When zircon-type LuVO₄ is calculated with GGA-PBEsol, the length of lattice vector a is 7.018 Å, the c lattice constant is 6.187 Å, the theoretical density is 6.320 g cm⁻³, the average nearest-neighbour interatomic distance is 1.798 Å and the average distance between V and its 4 nearest neighbours is 1.709 Å. Experimentally, LuVO4 (I41/amd) has a = 7.027, c = 6.231 Å (295 K, powder XRD) and a density of 6.23 g/cm³ (zircon type).
We ran PBEsol+D3(BJ) on ordered Ga₀.₇₅Al₀.₂₅P in I4̄2m (same cell size and shape as Ga₃AlAs₄) and found that its theoretical smallest valence-to-conduction band gap at the same k-point is 1.370 eV.
We ran PET-OMAD-S (machine-learned potential) on TaSi₂C₃ in I4̄m2 (remark: without LO-TO splitting) and found that its highest-frequency Γ mode without LO–TO splitting is 804 cm⁻¹.
We ran PBE+D3(BJ) on rock-salt BaTe in Fm3̄m (+1.5% strain along [110], no Poisson relaxation) and found that its theoretical energy gap is 1.6 eV.
When 4H hexagonal Ag (initialized in the P63/mmc phase) is calculated with GGA-PBEsol (remark: doubtful), the average electron speed at the Fermi level is 13.50 10⁵ m/s and the total energy with respect to the face-centered cubic phase is 0.32 meV atom⁻¹.
When tetragonal PbTiO₃ (under biaxial strain of -2% in the (001) plane) is calculated with GGA-PBE (remark: doubtful: it relaxed to a cell whose proportions differ from the given one's by over 8%), the strain energy Es is 5.915 meV atom⁻¹ and the average in-plane stress (tensile positive) is -3.440 GPa.
When the potassium lithium sulfide KLiS in P4/nmm is calculated with r2SCAN meta-GGA, the mean atomic volume is 22 Å3/atom.
When BAlPSb in P3m1 is calculated with PET-OMAD-S (machine-learned potential) (remark: without LO-TO splitting), the highest-frequency Γ mode without LO–TO splitting is 653 cm⁻¹.
When antifluorite Rb2Se in Fm-3m (+1.2% biaxial strain in the (001) plane) is calculated with PET-MAD-S 1.6 (machine-learned potential), the mean atomic volume is 44 Å3/atom. Experimentally, unstrained Rb2Se (Fm-3m) has a volume of 42.97 Å³/atom (diffraction).
When rock-salt HfC in Fm3̄m (under biaxial strain of -1% in the (001) plane) is calculated with GGA-PBEsol, the theoretical energy gap is 0.0 eV.
We ran HSE06 hybrid DFT on zinc-blende CdTe (under biaxial strain of +0.75% in the (111) plane) and found that its theoretical smallest valence-to-conduction band gap at the same k-point is 1.355 eV. When unstrained CdTe (sphalerite, F-43m) is measured, the band gap is 1.5 eV (at Γ).
We ran PET-OMat-S (machine-learned potential) on GaBP₂ in P3m1 (remark: without LO-TO splitting) and found that its highest-frequency Γ mode without LO–TO splitting is 685 cm⁻¹.
We ran GGA-PBEsol on cubic ZnS and found that its theoretical energy gap is 2.1 eV. In experiments on it, the band gap is 3.68 eV (zinc blende, direct, bulk).
When half-Heusler MgPdSb is calculated with PET-OMAD-S (machine-learned potential), the longitudinal wave velocity of the polycrystalline aggregate is 4.221 km/s, the polycrystalline shear wave velocity is 2.029 km/s and the θD^el is 248.1 K. In experiments on it, the Debye temperature is 282 K (polycrystal, calorimetric, low-temperature heat capacity).
We ran PET-OMat-S (machine-learned potential) on ordered Mo₀.₅W₀.₅Si₂ in Cmmm and found that its ΔEf is -0.4 eV atom⁻¹.
We ran GGA-PBEsol on T2-MgAl₂C₂ in P3̄m1 (-1% uniaxial strain parallel to [112̄0]) (remark: without LO-TO splitting) and found that its highest-frequency Γ mode without LO–TO splitting is 661 cm⁻¹.
When C15 YIr₂ is calculated with r2SCAN meta-GGA, the electronic density of states near the Fermi level (within about 0.2 eV) is 0.562 states/eV per atom, the direction-averaged Drude plasma frequency is 2.529 eV and the mean ρ0 × λ over crystal directions is 25.56 10⁻¹⁶ Ω m².
When ordered Cd₀.₅Hg₀.₅Se₀.₅Te₀.₅ in P3m1 is calculated with GGA-PBEsol, the ΔEf is -0.3 eV atom⁻¹.
When Cr₃Ga intermetallic in Pm3̄n is calculated with GGA-PBEsol, the theoretical density is 8.042 g cm⁻³, the average nearest-neighbour interatomic distance is 2.334 Å, the length of lattice vector a is 4.534 Å and the average of the 12 shortest interatomic distances from the Ga site is 2.535 Å. Measurements on it find a = 4.64 Å (Cr3Si type).
When zinc-blende ZnSe (at a pressure of 4 GPa) is calculated with GGA-PBEsol, the mean atomic volume is 21 Å3/atom. When ZnSe (F-43m) at ambient pressure is measured, the volume is 22.76 Å³/atom (diffraction).
When Sc₃BSn in Pm3̄m is calculated with PET-OMAD-S (machine-learned potential), the G_Hill is 68.47 GPa, the aggregate Young's modulus Y (VRH) is 161.6 GPa, the stiffness matrix element C11 is 198.2 GPa, the stiffness matrix element C12 is 27.01 GPa, the stiffness matrix element C44 is 58.96 GPa and the Poisson's ratio (Hill) is 0.180.
We ran WC on MgCu2-type BaRh₂ (same cell size and shape as SrRh₂) and found that its electronic density of states near the Fermi level (within about 0.2 eV) is 1.230 states/eV per atom.
When rhombohedral KNbO₃ (+1% strain along [0001], no Poisson relaxation) is calculated with HSE06@PBE, the theoretical smallest valence-to-conduction band gap at the same k-point is 4.901 eV.
When RbICl2 in R-3m is calculated with GGA-PBEsol, the ΔEf is -1.2 eV atom⁻¹. Measurements on RbICl2 (Pnma) find a formation enthalpy of -491.3 kJ/mol (powder, reaction calorimetry with aqueous silver nitrate).